TaWSi4 (space group P4/mmm) by DFT (PBEsol) → formation energy from the elements -0.48 eV/atom
Co2Al5 (space group P63/mmc) by AM05 (remark: doubtful: it includes the strain energy of another functional's geometry) → formation energy from the elements -0.47 eV/atom; vs lab value: formation enthalpy -290 kJ/mol (experimental value quoted from de Boer et al.)
ScCuGe (space group P-62m) by PET-OMAD-S (machine-learned potential) → formation energy from the elements -0.72 eV/atom
In2Se2S3 (space group C2/m) by SevenNet-l3i5+D3(BJ) (machine-learned potential) → formation energy from the elements -0.32 eV/atom
Co2Ni2PdPt5Cu6 (space group P1) by DFT (PBEsol) → formation energy from the elements 0.01 eV/atom
SnGeTe2 (space group R3m), two-dimensional crystal, 1 layer thick by hybrid DFT (HSE06) (remark: doubtful: it includes the strain energy of another functional's geometry) → formation energy from the elements -0.08 eV/atom
Sr2ZnSeO6 (space group Fm-3m) by RPA@r²SCAN → formation energy from the elements -2.06 eV/atom
CaPb3Ge2O8 (space group C2) by DFT (PBEsol) → formation energy from the elements -1.71 eV/atom